PET-OMat-S (machine-learned potential) run on tetragonal HfNi2Al5 (I4/mmm) finished: atomic volume = 14.6 Å³/atom
PET-OMAD-S (machine-learned potential) run on rhombohedral In2Ga3P4As (R3m) finished: atomic volume = 22.7 Å³/atom
r2SCAN run on Ga6O (R-3m) finished: atomic volume = 20.4 Å³/atom
PBEsol run on orthorhombic In3TlAl2Sb6 (Pmm2) finished: atomic volume = 33.1 Å³/atom
r2SCAN run on monoclinic Cs2SrSnGeS4 (Cm) finished: atomic volume = 31.0 Å³/atom
WC run on tetragonal PbGe3 (P-4m2) finished: atomic volume = 27.0 Å³/atom
PBEsol run on cubic AsTe (Fm-3m), -0.5% uniaxial strain along [001] finished: atomic volume = 25.0 Å³/atom
PBEsol run on cubic LiScPdGe (P-43m) finished: atomic volume = 16.0 Å³/atom
r2SCAN+D3(BJ) run on AgTe2O5 (C2/c), -0.8% biaxial strain in the (001) plane finished: atomic volume = 14.8 Å³/atom
PET-OMat-S (machine-learned potential) run on hexagonal V6NiBi2 (P-62m) finished: atomic volume = 16.5 Å³/atom
r2SCAN-L run on tetragonal Pt5InGe (P4/mmm) finished: atomic volume = 16.8 Å³/atom
PET-OMAD-S (machine-learned potential) run on orthorhombic Ti3VN4 (Cmmm) finished: atomic volume = 9.1 Å³/atom
rMS-RPBEl run on Mg2Ti4CN (P-3m1), -3% uniaxial strain along [0001] finished: atomic volume = 14.9 Å³/atom
MACE-MPA-0 (machine-learned potential) run on orthorhombic Ti2Ag3Al3 (Pmmm) finished: atomic volume = 16.5 Å³/atom
MACE-MPA-0 (machine-learned potential) run on Sc8FeCu2 (C2/m) finished: atomic volume = 20.1 Å³/atom
PBEsol run on rhombohedral Mn3WO6 (R-3), -1.5% uniaxial strain along [11-20] (remark: not the ground state) finished: atomic volume = 11.5 Å³/atom; vs measured: unstrained Mn3WO6 (R-3): volume 11.96 Å³/atom (diffraction)
GFN1-xTB (tight binding) run on ZrTi5S8 (Cmmm) finished: atomic volume = 17.3 Å³/atom
r2SCAN run on rhombohedral V4Mo3 (R-3m) finished: atomic volume = 14.2 Å³/atom
PET-OMat-S (machine-learned potential) run on WAl8 (I4/mmm), -1% biaxial strain in the (001) plane finished: atomic volume = 15.8 Å³/atom
r2SCAN run on rhombohedral MgLu2SiSe6 (R-3) finished: atomic volume = 24.0 Å³/atom
PBEsol run on orthorhombic RbZnAuTe2 (Cmme), -2.4% biaxial strain in the (010) plane finished: atomic volume = 31.3 Å³/atom
PBEsol run on orthorhombic RuCo4Al5 (Cmmm), -2.4% biaxial strain in the (001) plane finished: atomic volume = 11.4 Å³/atom
r2SCAN+D3(BJ) run on rhombohedral elemental phosphorus (R-3m), started as R-3m finished: atomic volume = 17.8 Å³/atom; vs measured: P (Cmce): volume 19.03 Å³/atom (293 K, diffraction)
PET-OMat-S (machine-learned potential) run on WTiCo8Al2 (P3m1) finished: atomic volume = 12.0 Å³/atom
PBEsol run on tetragonal MoGa (I41/amd) finished: atomic volume = 15.1 Å³/atom
HSE06 run on LaAsO3 (R3m) finished: atomic volume = 20.4 Å³/atom
PET-OMAD-S (machine-learned potential) run on triclinic ZnCd4S4Se (P1), -1% uniaxial strain along [010] finished: atomic volume = 24.1 Å³/atom
PET-MAD-S 1.6 (machine-learned potential) run on Au2Cu (Cmcm), +2% biaxial strain in the (001) plane finished: atomic volume = 16.0 Å³/atom
r2SCAN run on AlB2N2Sb (Imm2) finished: atomic volume = 15.8 Å³/atom
r2SCAN run on orthorhombic Nb3W2Mo3 (Immm), +2% biaxial strain in the (001) plane finished: atomic volume = 16.8 Å³/atom
SOGGA run on AlB2-type zirconium boride, -2% uniaxial strain along [1-100] finished: atomic volume = 9.9 Å³/atom; vs measured: unstrained ZrB2 (P6/mmm): volume 10.18 Å³/atom (diffraction)
r2SCAN run on rhombohedral Ni2VTaO6 (R3) finished: atomic volume = 10.3 Å³/atom